Measurements on bulk LiGe2N3 (Cmc21) find a band gap of 4.16 eV. The (110) surface of LiGe2N3 (Cmc21) (9.6 Å film) was studied in HSE06+D3(BJ), where its calculated VBM–CBM gap equals 3.79 eV.
Within PBEsol, orthorhombic ordered Hf0.5Zr0.5Al3 (Cmcm, No. 63) (remark: doubtful: it relaxed to a cell whose proportions differ from the given one's by over 8%) is found to have a calculated VBM–CBM gap of 0.00 eV.
Within PBE, a (010)-oriented surface of orthorhombic ordered PbS0.2Se0.8 (Immm, No. 71) (12.4 Å film) is found to have a calculated VBM–CBM gap of 1.07 eV.
Within PBE, orthorhombic ordered Sn0.5Ge0.5O2 (Pmmm, No. 47) is found to have a calculated VBM–CBM gap of 0.76 eV.
In experiments on AlN (F-43m), the band gap is 5.34 eV (zincblende). Within PBE0@PBE, AlN (F-43m) is found to have a calculated VBM–CBM gap of 5.20 eV.
rhombohedral In2GaAlS6 (R3, No. 146) was studied in PBEsol, where its calculated VBM–CBM gap equals 0.65 eV.
Within PBEsol, monoclinic NaLaAg2Zn2 (Cm, No. 8) is found to have a calculated VBM–CBM gap of 0.00 eV.
orthorhombic Ru2CoNi3Al6 (Cmmm, No. 65) was studied in PBE, where its calculated VBM–CBM gap equals 0.00 eV.
The (100) surface of CoNiGeSi (P21) (13.5 Å film) was studied in revPBE, where its calculated VBM–CBM gap equals 0.00 eV.
GeSn3O8 (Pmmm) was studied in LDA, where its calculated VBM–CBM gap equals 0.97 eV.
When Hf0.5Ti0.5O2 (orthorhombic, Pbcn) is measured, the optical gap is 3.42 eV (nanostructure, nanocrystalline sputtered film, allowed indirect transition, optical transmission). Within PBEsol, monoclinic ordered Hf0.5Ti0.5O2 (P21/m, No. 11) is found to have a calculated VBM–CBM gap of 3.15 eV.
The (11-20) surface of WCo (P-6m2) (5.4 Å film) was studied in r2SCAN, where its calculated VBM–CBM gap equals 0.00 eV.
Within PBE, a 2D slab of rhombohedral SnBiSbTe4 (R3m, No. 160) (1 layer) is found to have a calculated VBM–CBM gap of 0.79 eV.
Experimentally, SnSSe (alloy, P-3m1) has a band gap of 1.59 eV (nanostructure, diffuse reflectance). Janus SnSSe (P3m1, No. 156) was studied in PBE+D3(BJ), where its calculated VBM–CBM gap equals 0.75 eV.
orthorhombic RuPdGe2 (Pmn21, No. 31) was studied in PW91, where its calculated VBM–CBM gap equals 0.00 eV.
In experiments on Mg0.5Zn0.5O (alloy), the band gap is 4.5 eV (film). Within PBE, a (11-20)-oriented surface of trigonal ordered Mg0.5Zn0.5O (P3m1, No. 156) (6.6 Å film) is found to have a calculated VBM–CBM gap of 2.20 eV.
A (10-10)-oriented surface of trigonal potassium hexafluororhodate(IV) (P-3m1, No. 164) (14.8 Å film) was studied in PBEsol, where its calculated VBM–CBM gap equals 0.00 eV.
Experimentally, bulk Mg2Si (antifluorite, Fm-3m) has a band gap of 0.77 eV (0 K). The (110) surface of Mg2Si (Fm-3m) (8.9 Å film) was studied in PBE, where its calculated VBM–CBM gap equals 0.58 eV.
Within HSEsol, a (11-20)-oriented surface of trigonal LuCuNI (P3m1, No. 156) (5.6 Å film) is found to have a calculated VBM–CBM gap of 1.97 eV.
The (11-20) surface of hexagonal La2O2S (P-3m1) (6.0 Å film) was studied in HSE06@PBE, where its calculated VBM–CBM gap equals 3.38 eV.
orthorhombic Al4BSb5 (Imm2, No. 44) was studied in r2SCAN, where its calculated VBM–CBM gap equals 0.61 eV.
Within HSE06@PBE, Te3SeO12 (P-1) is found to have a calculated VBM–CBM gap of 2.00 eV.
A (001) film of InTe (about 9 Å thick, with Cd for the outermost In) was studied in PBE, where its calculated VBM–CBM gap equals 0.00 eV.
Within HSE06+D3(BJ), a (11-20)-oriented surface of rhombohedral ordered Ga0.6Al0.4P (R3m, No. 160) (3.9 Å film) is found to have a calculated VBM–CBM gap of 2.79 eV.
Within vdW-DF-cx, a (001)-oriented surface of orthorhombic PdNi (Pmmn, No. 59) (16.2 Å film) is found to have a calculated VBM–CBM gap of 0.00 eV.
Within HSE06, a (11-20)-oriented surface of rhombohedral Cd2Zn3S3Se2 (R3m, No. 160) (6.0 Å film) is found to have a calculated VBM–CBM gap of 3.17 eV.
In the lab, Ba0.5Sr0.5TiO3 (alloy, Pm-3m) shows an optical gap of 3.96 eV (film). Within GW (G₀W₀@PBE), cubic BST50 (Fm-3m, No. 225) is found to have a calculated VBM–CBM gap of 3.37 eV.
Within PBE, MgCd (Amm2) is found to have a calculated VBM–CBM gap of 0.00 eV.
A (11-20)-oriented surface of rhombohedral barium hexafluorogermanate (R-3m, No. 166) (7.5 Å film) was studied in HSE06@PBE, where its calculated VBM–CBM gap equals 8.08 eV.
rhombohedral Y3ScO6 (R3, No. 146) was studied in HSE06, where its calculated VBM–CBM gap equals 6.18 eV.
A (001)-oriented surface of monoclinic GeSiN2O (P21, No. 4) (19.2 Å film) was studied in HSE06@PBE, where its calculated VBM–CBM gap equals 4.27 eV.
tetragonal Cs2InAlBr4Cl2 (I4/mmm, No. 139) was studied in HSE06, where its calculated VBM–CBM gap equals 2.72 eV.